crystal; symmetry; system; functional; remark; result; lab value
LaMo2Ga2C; P4/mmm; -; HSE12s; -; wavenumber of the lowest-lying optical phonon at the Brillouin zone centre (negative if imaginary) 131.3 cm⁻¹; -
orthorhombic Ag2GeS3; Cmc21; -; r²SCAN; -; "wavenumber of the lowest-lying optical phonon at the Brillouin zone centre (negative if imaginary) 26.23 cm⁻¹; κl,avg (300 K) 0.382 W/(m·K); lattice thermal conductivity (κxx + κyy + κzz)/3 at room temperature with one isotope per element 0.384 W/(m·K)"; thermal conductivity = 0.26 W/(m K) (polycrystal, 91% dense, 300 K, PPMS thermal transport)
hexagonal copper(III) fluoride; P6322; -; WC; -; wavenumber of the lowest-lying optical phonon at the Brillouin zone centre (negative if imaginary) 148.1 cm⁻¹; -
rhombohedral ordered In0.5Ga0.5P0.5As0.5; R3m; ε_biax = -1.5% in the (0001) plane; r²SCAN; -; wavenumber of the lowest-lying optical phonon at the Brillouin zone centre (negative if imaginary) 42.84 cm⁻¹; -
orthorhombic LaAg; Cmcm; -; HSE; -; wavenumber of the lowest-lying optical phonon at the Brillouin zone centre (negative if imaginary) 58.80 cm⁻¹; -
tetragonal PtIrSi; P4/nmm; -; GGA-PBEsol; -; wavenumber of the lowest-lying optical phonon at the Brillouin zone centre (negative if imaginary) 28.19 cm⁻¹; -
orthorhombic ordered Ga0.75Al0.25Sb; Amm2; -; LDA; -; wavenumber of the lowest-lying optical phonon at the Brillouin zone centre (negative if imaginary) 40.62 cm⁻¹; -
rhombohedral NaOsF6; R-3m; -; HSE; -; wavenumber of the lowest-lying optical phonon at the Brillouin zone centre (negative if imaginary) -80.52 cm⁻¹; -
YSi2; P6/mmm; +0.8% uniaxial strain along [0001]; HSE; -; wavenumber of the lowest-lying optical phonon at the Brillouin zone centre (negative if imaginary) 108.7 cm⁻¹; -
monoclinic ordered CuIn0.5Ga0.5SeTe; C2; ε_biax = +1.5% in the (001) plane; r²SCAN; -; wavenumber of the lowest-lying optical phonon at the Brillouin zone centre (negative if imaginary) 55.15 cm⁻¹; -
Ba2Au; P-3m1; +4.5% shear strain between [11-20] and [0001]; GGA-PBEsol; -; wavenumber of the lowest-lying optical phonon at the Brillouin zone centre (negative if imaginary) 60.40 cm⁻¹; -
cubic MgTiCu4; F-43m; -; SevenNet-l3i5 (machine-learned potential); -; wavenumber of the lowest-lying optical phonon at the Brillouin zone centre (negative if imaginary) 84.96 cm⁻¹; -
As3BN4; P-43m; -; r²SCAN; -; wavenumber of the lowest-lying optical phonon at the Brillouin zone centre (negative if imaginary) -262.2 cm⁻¹; -
orthorhombic ordered GaP0.75Sb0.25; Amm2; same cell size and shape as In4P3Sb; optPBE-vdW; -; wavenumber of the lowest-lying optical phonon at the Brillouin zone centre (negative if imaginary) 63.61 cm⁻¹; -
tetragonal Co2HfSi2; I4/mmm; ε_biax = +2% in the (110) plane; r²SCAN; -; wavenumber of the lowest-lying optical phonon at the Brillouin zone centre (negative if imaginary) 124.4 cm⁻¹; -
tetragonal Rh8PdPt; P4/m; -; GGA-PBEsol; -; wavenumber of the lowest-lying optical phonon at the Brillouin zone centre (negative if imaginary) 133.9 cm⁻¹; -
trigonal Hf3S3Se2Te; P3m1; ε_biax = +2.25% in the (0001) plane; rVV10; -; wavenumber of the lowest-lying optical phonon at the Brillouin zone centre (negative if imaginary) 17.93 cm⁻¹; -
AlInWO6; P312; -; r²SCAN; -; "wavenumber of the lowest-lying optical phonon at the Brillouin zone centre (negative if imaginary) 113.3 cm⁻¹; direction-averaged optical dielectric constant 5.246; mean long-wavelength refractive index 2.290; linear birefringence (e-ray index minus o-ray index) 0.145"; -
orthorhombic vanadium disilicide; Fddd; ε_biax = -1% in the (100) plane; HSE; -; wavenumber of the lowest-lying optical phonon at the Brillouin zone centre (negative if imaginary) 214.0 cm⁻¹; -
rhombohedral Zr2TiFe3; R-3m; -; r²SCAN; doubtful; wavenumber of the lowest-lying optical phonon at the Brillouin zone centre (negative if imaginary) 141.2 cm⁻¹; -
rhombohedral InGa2B2As5; R3m; at 1.5 GPa; PET-OMat-S (machine-learned potential); -; wavenumber of the lowest-lying optical phonon at the Brillouin zone centre (negative if imaginary) 35.28 cm⁻¹; -
cubic Sn3P4; P-43m; -; GGA-PBEsol; -; wavenumber of the lowest-lying optical phonon at the Brillouin zone centre (negative if imaginary) 72.01 cm⁻¹; -
CaTe; P63/mmc; +1% uniaxial strain along [1-100]; r²SCAN; -; "wavenumber of the lowest-lying optical phonon at the Brillouin zone centre (negative if imaginary) 84.09 cm⁻¹; κl,avg (300 K) 4.755 W/(m·K); 300 K lattice thermal conductivity (LTC) transverse to the c axis 4.459 W/(m·K); lattice thermal conductivity in the c direction at room temperature 5.347 W/(m·K); lattice thermal conductivity (κxx + κyy + κzz)/3 at room temperature with one isotope per element 4.898 W/(m·K)"; -
monoclinic YSc2In2N5; Cm; ε_biax = +1.5% in the (001) plane; r²SCAN; -; "wavenumber of the lowest-lying optical phonon at the Brillouin zone centre (negative if imaginary) 109.7 cm⁻¹; direction-averaged optical dielectric constant 8.453; mean long-wavelength refractive index 2.907"; -
cubic VCoSi; F-43m; +2.4% biaxial strain in (001), no Poisson relaxation; r²SCAN; -; wavenumber of the lowest-lying optical phonon at the Brillouin zone centre (negative if imaginary) 275.7 cm⁻¹; -
rhombohedral ordered HgSe0.5Te0.5; R3m; -; r²SCAN+rVV10; -; wavenumber of the lowest-lying optical phonon at the Brillouin zone centre (negative if imaginary) -49.02 cm⁻¹; -
hexagonal NaAcTe2; P63/mmc; -; PET-MAD-S 1.6 (machine-learned potential); -; wavenumber of the lowest-lying optical phonon at the Brillouin zone centre (negative if imaginary) 11.51 cm⁻¹; -
rhombohedral B7P4Sb3; R3m; -; GGA-PBEsol; -; wavenumber of the lowest-lying optical phonon at the Brillouin zone centre (negative if imaginary) 62.49 cm⁻¹; -
rhombohedral PbSn4Se5; R-3m; -; PET-OMat-S (machine-learned potential); -; wavenumber of the lowest-lying optical phonon at the Brillouin zone centre (negative if imaginary) -29.73 cm⁻¹; -
trigonal Cd3Se2Te; P3m1; ε_biax = +3% in the (0001) plane; PBE0; -; wavenumber of the lowest-lying optical phonon at the Brillouin zone centre (negative if imaginary) 21.44 cm⁻¹; -
monoclinic LaYTl2S4; P2/m; ε_biax = +1.6% in the (001) plane; r²SCAN; -; "wavenumber of the lowest-lying optical phonon at the Brillouin zone centre (negative if imaginary) 30.11 cm⁻¹; direction-averaged optical dielectric constant 6.319; mean long-wavelength refractive index 2.514"; -
trigonal ZrW2SSe5; P3m1; -; r²SCAN+rVV10; -; wavenumber of the lowest-lying optical phonon at the Brillouin zone centre (negative if imaginary) 20.79 cm⁻¹; -